K$_2$Li$_2$HfSe$_4$ [C2/m, #12] by HISS → V/N 24.2 Å^3/atom
TaRu [P4/mmm, #123], at 4 GPa by WC → V/N 15.4 Å^3/atom; vs lab value: TaRu (P4/mmm) at ambient pressure: volume 15.37 Å³/atom (diffraction)